We ran MS2 on ZrSeTe (space group P$\bar{6}$m2) and found that its density of states N(E) averaged over approximately E$_{F}$ ± 0.2 eV is 0.352 states/eV per atom. We ran GGA-PBEsol on Pt$_{4}$GeSi$_{3}$ (space group R3m) and found that its density of states N(E) averaged over approximately E$_{F}$ ± 0.2 eV is 0.233 states/eV per atom. We ran r²SCAN on SiSn (space group Pmma) (remark: doubtful: the k-mesh, or the interpolation on it, may be too coarse) and found that its density of states N(E) averaged over approximately E$_{F}$ ± 0.2 eV is 0.354 states/eV per atom and its average Fermi velocity is 10.69 10⁵ m/s. When CsMn$_{2}$P$_{2}$ (space group I4/mmm) is calculated with BLYP, the density of states N(E) averaged over approximately E$_{F}$ ± 0.2 eV is 0.691 states/eV per atom, the electron spin polarization in an energy window around E$_{F}$ is -68.52 % and the maximum atom-resolved spin moment is 1.844 Bohr magnetons. Experiment gives CsMn2P2 (I4/mmm) an ordered moment of 2.94 μB (for Mn, 3.5 K, neutron powder diffraction). When Zr$_{2}$Te$_{3}$ (space group R$\bar{3}$) (+1.5% uniaxial strain along [0001], other dimensions held) is calculated with GGA-PBE, the density of states N(E) averaged over approximately E$_{F}$ ± 0.2 eV is 0.481 states/eV per atom. We ran PBEsol+D3(BJ) on Cd4S3Se (space group C2/m) (-1.5% biaxial strain in the (001) plane) and found that its density of states N(E) averaged over approximately E$_{F}$ ± 0.2 eV is 0.082 states/eV per atom. We ran GGA-PBE on BaAu$_{4}$As$_{2}$ (space group R$\bar{3}$m) and found that its density of states N(E) averaged over approximately E$_{F}$ ± 0.2 eV is 0.246 states/eV per atom. We ran DFT-LDA on Nb$_{2}$CN (space group P4/mmm) (-0.5% biaxial strain in the (001) plane) and found that its density of states N(E) averaged over approximately E$_{F}$ ± 0.2 eV is 0.440 states/eV per atom and its average Fermi velocity is 7.751 10⁵ m/s.